Simulation summary

r2SCAN+rVV10 run on RbTaOCl₄ in P4, tetragonal finished: static permittivity = 8.1
DFT (r2SCAN) run on La₂ThO₄Te in P4/nmm, tetragonal, temperature: 300 finished: free path beyond which half of the heat is carried at 300 K by the Boltzmann equation in r2SCAN = 16.5 nm
DFT (r2SCAN) run on Li₄Mn₂CuAs₃ in P6₃/mmc, hexagonal finished: density-of-states mass of the electrons = 7.60 mₑ, electron mass in the lightest direction = 2.46 mₑ, electron mass in the heaviest direction = 4.47 mₑ, electrons' distance to the next band at their edge = 0.04 eV, density-of-states mass of the holes = 1.24 mₑ, hole mass in the lightest direction = 0.21 mₑ
DFT (r2SCAN) run on Cr₂AlB₂ in Cmmm, orthorhombic finished: volume = 9.4 Å³/atom
DFT (r2SCAN) run on ordered Zr₀.₅Ti₀.₅N in R3̄m, rhombohedral finished: energy above competing phases = 51 meV/atom, states at Fermi level = 0.40 per eV per atom
DFT (r2SCAN) run on defect chalcopyrite CdAl₂Te₄ in I4̄, tetragonal finished: electronic permittivity by r2SCAN = 7.16
DFT (r2SCAN) run on TiWRe₂ in Fm3̄m, cubic finished: phonon-limited resistivity at 300 K along the best direction in r2SCAN = 10.33 μΩ cm, ratio of the highest to the lowest resistivity by direction in r2SCAN = 1, phonon-limited resistivity at 77 K by Ziman's formula in r2SCAN = 1.26 μΩ cm, rise of the phonon-limited resistivity with temperature at 300 K in r2SCAN = 0.379 % per K, Drude lifetime of the electrons at 300 K = 30.4 fs, plasma energy in r2SCAN = 3.95 eV
DFT (r2SCAN) run on Nb₃Ru₅B₂ in P4/mbm, tetragonal finished: net moment = 0.00 μB/atom
hybrid DFT (HSE06) run on LaAgZnAsP in P3m1, trigonal finished: calculated band gap = 0.84 eV
r2SCAN+rVV10, averaged at 300 K run on gamma-indium monoselenide in R3m, rhombohedral finished: mean hole mass = 0.30 mₑ; vs experimental value: hole mass 0.73 m_e (3-layer polytype, in the basal plane, photoluminescence of acceptor levels)
DFT (r2SCAN) run on PtCu4Zn2 in Immm finished: calculated band gap = 0.00 eV
phonons alone in r2SCAN, at 300 K run on Ti₂P in P6̄2m, hexagonal finished: mean free path of electrons at 300 K in r2SCAN = 2.0 nm